{"formula": "Ge2 Re3 Sn1", "sg": "P6/mmm", "xc": "GGA-PBEsol", "c44 [GPa]": 60.96, "VRH Poisson's ratio": 0.348, "longitudinal acoustic velocity (polycrystalline average) [km s⁻¹]": 4.754, "S-wave velocity of the polycrystalline material [km s⁻¹]": 2.295, "elastic Debye temperature θD [K]": 293.5}
{"formula": "magnesium monosulfide", "sg": "P4_2/mnm", "xc": "optB88-vdW", "V/N [Å³ per atom]": 24.4, "experiment": "MgS (Fm-3m): volume = 17.61 Å³/atom (diffraction)"}
{"formula": "Ge1 Pt1 V1", "sg": "P2_1/m", "case": "under biaxial strain of +4.5% in the (100) plane, other dimensions fixed", "xc": "r²SCAN", "average distance from each atom to its closest neighbor [Å]": 2.646, "minimum first-shell coordination distance d_min of V [Å]": 2.672, "distance from vanadium to the furthest atom in its first coordination sphere [Å]": 3.077}
{"formula": "C3 Ti2 V2", "sg": "I4/mmm", "xc": "PET-OMat-S (machine-learned potential)", "V/N [Å³ per atom]": 10.8}
{"formula": "beta-Sn", "sg": "I41/amd", "case": "-1% uniaxial strain along [001]", "xc": "r²SCAN", "length of lattice vector a [Å]": 5.883, "lattice parameter c [Å]": 3.173, "calculated density [g cm⁻³]": 7.179, "average distance from each atom to its closest neighbor [Å]": 3.047, "minimum first-shell coordination distance d_min of Sn [Å]": 3.047, "distance from tin to the furthest atom in its first coordination sphere [Å]": 3.173, "experiment": "unstrained Sn (body-centred tetragonal, I41/amd): density = 7.28 g/cm³; unstrained Sn (β, I41/amd): a = 5.83, c = 3.18 Å"}
{"formula": "Hf1 La1 Nb1 O6", "sg": "P-31c", "xc": "r²SCAN", "remark": "without LO-TO splitting", "highest optical phonon frequency at Γ [1/cm]": 719}
{"formula": "Ti3TaAl2C2", "sg": "P3m1", "xc": "OFR2", "computed bandgap energy [eV]": 0.00}
{"formula": "Al6 Ir1 La1", "sg": "P4/mmm", "xc": "PET-MAD-S 1.6 (machine-learned potential)", "remark": "without LO-TO splitting", "highest optical phonon frequency at Γ [1/cm]": 427}
{"formula": "BN", "sg": "P-6m2", "case": "at 1.5 GPa", "xc": "rev-vdW-DF2", "V/N [Å³ per atom]": 8.6, "experiment": "BN (F-43m) at ambient pressure: volume = 5.91 Å³/atom (diffraction)"}
{"formula": "Al1 Ta1 Y1", "sg": "P4/nmm", "xc": "r2SCAN+SOC", "V/N [Å³ per atom]": 22.6}
{"formula": "LaSbO4", "sg": "I41/a", "xc": "r²SCAN", "V/N [Å³ per atom]": 14.4}
{"formula": "FeTaO4", "sg": "F222", "xc": "GGA-PBEsol", "V/N [Å³ per atom]": 12.2}
{"formula": "Fe1 La1 O6 Sr2", "sg": "Fm-3m", "xc": "r2SCANh", "remark": "not the ground state", "V/N [Å³ per atom]": 14.1}
{"formula": "Hg1 Pb2 S4 Zn1", "sg": "P-42m", "xc": "rSCAN", "remark": "doubtful: it includes the strain energy of another functional's geometry", "E_f [eV/atom]": -0.47}
{"formula": "ordered In0.75Ga0.25", "sg": "Pm-3m", "xc": "DFT-LDA", "lowest optical-branch frequency at the BZ center (negative for an imaginary mode) [1/cm]": 50.46}
{"formula": "BaMg2Pb3S6", "sg": "C2/m", "xc": "GGA-PBEsol", "E_f [eV/atom]": -1.06}
{"formula": "Ba1 Pt1 Se6", "sg": "P-1", "xc": "MS2", "remark": "doubtful: it includes the strain energy of another functional's geometry", "E_f [eV/atom]": -0.58}
{"formula": "Lu1 Mn1 N1 O1", "sg": "P4/mmm", "xc": "r²SCAN", "remark": "not the ground state", "magnetic moment per atom [μ_B/atom]": 1.23}
{"formula": "Au3 Sr1", "sg": "R-3m", "xc": "WC", "DOS within ~0.2 eV of EF [states/eV per atom]": 0.318, "mean Fermi velocity ⟨vF⟩ [10⁵ m/s]": 7.734}
{"formula": "Ag1 Cu4 Sn1", "sg": "F-43m", "xc": "MVS", "computed bandgap energy [eV]": 0.00}
{"formula": "Co2 P2 Ti1 V1", "sg": "P-4m2", "xc": "PET-OMat-S (machine-learned potential)", "lowest optical-branch frequency at the BZ center (negative for an imaginary mode) [1/cm]": 193.7}
{"formula": "ordered SnS0.5Se1.5", "sg": "C2/m", "xc": "r2SCAN+D3(BJ)", "lowest optical-branch frequency at the BZ center (negative for an imaginary mode) [1/cm]": 41.11}
{"formula": "Fr2 H3 Rb1", "sg": "I4/mmm", "case": "-3% (100) biaxial strain", "xc": "GGA-PBEsol", "computed bandgap energy [eV]": 1.81}
{"formula": "Al2 La1 Si2 Sr1", "sg": "P-3m1", "xc": "HSE", "c33 [GPa]": 82.51, "c44 [GPa]": 51.42, "VRH Poisson's ratio": 0.192, "longitudinal acoustic velocity (polycrystalline average) [km s⁻¹]": 5.871, "S-wave velocity of the polycrystalline material [km s⁻¹]": 3.627, "elastic Debye temperature θD [K]": 414.2}